Computed values

Task: estimate the HSE06 result for AgZn₂AlTeS₃ (space group No. 31).
Answer: calculated least direct gap 3.06 eV and calculated band gap with spin-orbit coupling 2.79 eV

Task: estimate the HSE06 result for Th₃Au₄Sn₄ (space group No. 121).
Answer: calculated least direct gap 0.74 eV and calculated band gap with spin-orbit coupling 0.29 eV

Task: estimate the HSE06 result for GdFeO3 (space group Pnma).
Answer: calculated least direct gap 3.63 eV
Experiment gives GdFeO3 (Pnma) a band gap of 2.21 eV (powder, UV-vis absorption).

Task: estimate the HSE06 result for chalcopyrite AgInTe₂.
Answer: calculated least direct gap 0.99 eV and calculated band gap with spin-orbit coupling 0.76 eV
Measurements on it find a smallest direct gap of 1.12 eV (300 K, absorption) and a band gap of 1.04 eV.

Q: What does HSE06 give for Cs₃SiF₇ (space group No. 127)?
A: The calculated least direct gap is 8.06 eV.

Q: What does HSE06 give for KSrCaNF₂ (space group No. 11)?
A: The calculated least direct gap is 2.54 eV and the calculated band gap with spin-orbit coupling is 2.51 eV.

Task: estimate the HSE06 result for ScRu₂Sb (space group No. 225).
Answer: calculated least direct gap 0.25 eV and calculated band gap with spin-orbit coupling 0.14 eV

Q: What does r2SCAN give for Mo₃(OH)I₅ (space group No. 15)?
A: The calculated least direct gap is 1.97 eV.

Task: estimate the HSE06 result for ordered Cs₅.₅Na₀.₅MgGe₈ (space group No. 4).
Answer: calculated least direct gap 2.03 eV and calculated band gap with spin-orbit coupling 1.94 eV

Task: estimate the HSE06 result for ordered In₂Se₂.₅S₀.₅ (space group No. 74).
Answer: calculated least direct gap 1.24 eV

Q: What does HSE06 give for Na₅SbO₅ (space group No. 15)?
A: The calculated least direct gap is 3.40 eV.

Task: estimate the HSE06 result for 4H-InN (space group No. 186).
Answer: calculated least direct gap 0.59 eV and calculated band gap with spin-orbit coupling 0.59 eV
Experiment gives InN (wurtzite, P63mc) a band gap of 0.7 eV (298 K, approximate) and a band gap of 0.69 eV (0 K).